With DFT-r2SCAN, we obtain for LuIn₃Al₄O₁₂ in R3, rhombohedral a mass per unit volume of 6.695 g/cm3, a ⟨dNN⟩ of 1.933 Å, a cell length a of 5.165 Å, a lattice parameter c of 26.39 Å, a Lu–neighbour distance averaged over the 6 closest atoms of 2.257 Å and an In–neighbour distance averaged over the 6 closest atoms of 2.206 Å. With DFT-r2SCAN, we obtain for the (11-20) ordered Cd₀.₅Zn₀.₅S₀.₇₅Te₀.₂₅ surface in P3m1, trigonal (10.1 Å film) (remark: doubtful: it includes the strain energy of another functional's geometry) a surface energy of 0.16 J m⁻². With DFT-r2SCAN, we obtain for the (11-20) AlBN₂ surface in P3m1, trigonal (7.1 Å film) a surface energy of 0.95 J m⁻². With vdW-DF-cx, we obtain for a substitutional Ag impurity at the Pt site (Ag_{Pt}) (next to 3 Co, 8 Fe and 3 Pt) in Fe₂CoPt in Pmm2, orthorhombic (1 in 6) a density of states within about 0.4 eV of the Fermi energy of 0.751 states/eV per atom, a spin polarization near the Fermi level of -51.29 %, a M_tot per cell of 45.82 μ_B and a largest single-site spin moment (m_max) of 2.822 μ_B. Calculations on the (010) Y₂GaSn₂As surface in Amm2, orthorhombic (8.8 Å film) with DFT-PBEsol yield a density of states within about 0.2 eV of the Fermi energy of 0.451 states/eV per atom. With DFT-PBEsol, we obtain for a neutral Al monovacancy (V_{Al}) (site 8 of 8) in ordered AlP₀.₃₇₅As₀.₆₂₅ in R3m, rhombohedral (48-atom cell) (remark: doubtful: the moment doesn't fit the electron count, so bands are partly filled on this k-mesh) a M_tot per cell of 1.206 μ_B and a largest single-site spin moment (m_max) of 0.122 μ_B. Calculations on the (11-20) surface of InAl2NP2 in P3m1 (3.7 Å film) with DFT (LDA) yield a valence band maximum below the vacuum level of 5.83 eV. With r²SCAN+rVV10, we obtain for the (110) zinc-blende gallium monophosphide surface in F-43m, cubic (7.8 Å film) a valence band maximum below the vacuum level of 5.61 eV. Experimentally, the (110) surface of GaP (F-43m) has an ionisation energy of 6.01 eV ((110) face). Calculations on NbWO₄ in Cmmm, orthorhombic with DFT-r2SCAN yield a density of states within about 0.2 eV of the Fermi energy of 0.495 states/eV per atom. With WC, we obtain for the (111) cubic YSn₃ surface (13.4 Å film) (remark: doubtful: it includes the strain energy of another functional's geometry) a surface energy of 0.56 J m⁻². Calculations on the (010) ordered Ta₀.₅Nb₀.₅P surface in Imm2, orthorhombic (10.0 Å film) with PET-OMAD-S (machine-learned potential) yield a surface energy of 2.88 J m⁻². Calculations on La₂CdSi in Amm2, orthorhombic with DFT (LDA) (remark: doubtful: it includes the strain energy of another functional's geometry) yield a formation energy from the elements of -0.43 eV/atom. Calculations on a substitutional Ge impurity at the P site (Ge_{P}) in ordered In₀.₅Al₀.₅P₀.₅Sb₀.₅ in P3m1, trigonal (1 in 9) with DFT-PBE yield a cell length a of 4.232 Å, a lattice parameter c of 7.208 Å, an average nearest-neighbor distance at the 4-coordinate dopant site of 2.563 Å and a volume change per atom of 0.023 %. Calculations on a two-dimensional (2D) nanosheet of WMo₂Re₂S₁₀ in Cm, monoclinic (1 layer) with PBE+D3(BJ) yield an energy of cleavage of 0.52 J m⁻². With r²SCAN+D3(BJ), we obtain for a substitutional In impurity at the Sn site (In_{Sn}) in SnF₄ (stannic fluoride) in I4/mmm, tetragonal (1 in 5) a M_tot per cell of 1 μ_B and a largest single-site spin moment (m_max) of 0.289 μ_B. Calculations on the (010) TiMo surface in Cmmm, orthorhombic (9.3 Å film) with r²SCAN+SOC yield a surface energy of 2.33 J m⁻². With DFT-PBE, we obtain for the (110) chalcopyrite copper aluminium ditelluride surface (6.5 Å film) an EA of 4.85 eV. With DFT-PBEsol, we obtain for a substitutional As impurity at the Te site (As_{Te}) in Ga₂S₂Te in I4₁md, tetragonal (12.5% As) a M_tot per cell of 1 μ_B and a largest single-site spin moment (m_max) of 0.785 μ_B. With PBE+D3(BJ), we obtain for the (11-20) ordered Ga₀.₅Al₀.₅P surface in P3m1, trigonal (5.7 Å film) a valence band maximum below the vacuum level of 5.71 eV. Calculations on the (010) surface of NbAl in Cmmm (12.9 Å film) with PET-OMat-S (machine-learned potential) yield a surface energy of 1.59 J m⁻². With DFT-PBE, we obtain for a neutral P-on-N antisite in Ga2NP in P3m1 (under -4.5% of biaxial strain in the (0001) plane, 36-atom cell) an average displacement of first-nearest-neighbor atoms away from the defect site of 0.274 Å and a maximum change in position of a host atom of 0.363 Å. Calculations on the (001) surface of Cd2P3I in C2/c (11.1 Å film) with DFT-PBEsol yield a surface energy of 0.73 J m⁻². With DFT-PBE, we obtain for a substitutional Se impurity at the Sb site (Se_{Sb}) in NaSnSb in P6₃mc, hexagonal (1 in 8) (remark: doubtful) a M_tot per cell of 0.087 μ_B and a largest single-site spin moment (m_max) of 0.020 μ_B. Calculations on the (110) PdNiGaAl surface in P4mm, tetragonal (6.2 Å film) with PET-OMat-S (machine-learned potential) yield a surface energy of 1.10 J m⁻².